Calculated properties

[PBEsol] hcp Y in P63/mmc: elastic constant C13 = 24.20 GPa, elastic constant C33 = 83.34 GPa, elastic constant C44 = 25.88 GPa, Drude plasma energy (mean over directions) = 4.143 eV, Drude plasma energy (in the basal plane) = 3.497 eV, Drude plasma energy (along c) = 5.200 eV; vs experiment: C13 = 21 GPa, C33 = 76.9 GPa (295 K, measured values compiled by Hearmon), C44 = 24.3 GPa (single crystal)
[PBEsol] ZnSr2N2 in #139: volume = 18.5 Å³/atom; vs experiment: volume = 19.24 Å³/atom (diffraction)
[r2SCAN] breithauptite (NiSb), P = 20 GPa (remark: without LO-TO splitting): top optical phonon = 336 cm-1
[AM05] WRu2Ta3 in #123: volume = 15.8 Å³/atom
[PBEsol] HgMgS2 in #115, biaxially strained by -2% in the (001) plane: theoretical band gap = 1.03 eV
[LDA] AgNaCl2 in #123: bulk modulus = 51 GPa
[PET-OMAD-S (machine-learned potential)] alpha-KHF2 in I4/mcm, at 8 GPa (remark: without LO-TO splitting): top optical phonon = 1781 cm-1; vs experiment: KHF2 (I4/mcm) at ambient pressure: highest zone-centre phonon = 1450 cm⁻¹ (infrared absorption between 90 and 293 K)
[RPBE] Cd2SSe in #115, biaxially strained by -2.4% in the (001) plane: hole mass (harmonic mean over directions) = 0.248 m_e
[PBEsol] GeSiO4 in Cmmm: energy of formation = -2.25 eV/atom
[PBEsol] Ru4GeSi3 in #146: volume = 13.2 Å³/atom
[RPBE] AlInPAs in #25, -1.5% (001) biaxial strain, out-of-plane dimension fixed: hole mass (harmonic mean over directions) = 0.185 m_e, energy relative to the unstrained cell = 5.061 meV/atom, mean in-plane stress, positive in tension = -2.176 GPa
[r2SCAN] CuAl2 in #71: density of states within about 0.2 eV of the Fermi level = 0.326 states/eV per atom, mean Fermi velocity = 11.17 10⁵ m/s